Simulation summary

Bi2SbScTe6 in Cm, #8, two-dimensional crystal, N = 2 layers / PBE+D3(BJ) / cleavage energy: 0.5 J m-2
BN in P-6m2, sheet, 1 layer / LDA / electron band mass: 0.92 m0
MgO3Zn2 in P3m1, #156 / r2SCAN / calculated largest Eg near the Fermi energy: 1.786 eV / calculated E_LUMO − E_HOMO: 1.786 eV; vs measured: MgO3Zn2 (alloy, P63mc): band gap = 3.99 eV (film, optical transmission)
Ag3AsO4 in P-43n, #218, neutral interstitial oxygen (O_i), supercell size: 32 atoms / r2SCAN / maximum host-atom displacement: 0.320 Å
NiPdSi2 in Pmn2_1, #31, (010) face, 21.5 Å thick film / r2SCAN / surface formation energy: 1.8 J m-2
anti-CdI2-type CTa2, boron substituting for carbon (B_C), site fraction 1/9 / PBEsol / unit cell dimension a: 3.100 Å / c-axis length: 4.936 Å / average distance from the dopant site to its 6 nearest neighbors: 2.207 Å / relative change in volume per atom: 0.533 %
NbS2Se2W in P3m1, #156, tantalum substituting for tungsten (Ta_W), site fraction 1/4 / PBE+D3(BJ) (remark: doubtful) / density of states within about 0.4 eV of the Fermi energy: 0.503 states/eV per atom
Li4O6SbV in C2, #5, neutral oxygen vacancy defect (Va_O) (site 2 of 3), supercell size: 36 atoms / PBE / average displacement of first-nearest-neighbor atoms away from the defect site: 0.093 Å / maximum host-atom displacement: 0.309 Å
Li2TaNbO6 in Amm2 / PBE / unit cell dimension a: 5.675 Å / lattice parameter b: 6.635 Å / c-axis length: 7.630 Å / density: 4.436 g/cm³ / average nearest-neighbor distance: 1.912 Å / Li–neighbour distance averaged over the 4 closest atoms: 2.032 Å
O3SnZn in C2/m, #12 / PBE / electron band mass: 0.25 m0
ordered SrHf0.5Zr0.5O3 in I4/m, #87, calcium substituting for strontium (Ca_Sr), site fraction 1/6 / PBEsol / unit cell dimension a: 5.704 Å / c-axis length: 8.278 Å / average distance from the dopant site to its 8 nearest neighbors: 2.669 Å / relative change in volume per atom: -0.909 %
HfZrTi2O8 in I-4m2, neutral Ti vacancy (site 2 of 2), 36-atom cell / PW91 / total spin moment per cell: 4 μ_B / largest local spin magnetic moment μ_spin: 0.724 μ_B
BaAg2Ga in R-3m, (11-20) surface, 6.9 Å film / optB88-vdW (remark: doubtful: it includes the strain energy of another functional's geometry) / surface formation energy: 0.8 J m-2
PdIn in Pm-3m, (110) surface, 6.9 Å film / PBEsol / density of states within about 0.2 eV of the Fermi energy: 0.510 states/eV per atom
N5Nb2Ti3 in Immm, #71, (001) face, 22.8 Å thick film / PBE (remark: doubtful: it includes the strain energy of another functional's geometry) / surface formation energy: 2.3 J m-2
ordered Hf0.6Zr0.4N in Immm, #71, (010) face, 4.5 Å thick film / r2SCAN / electron work function: 2.7 eV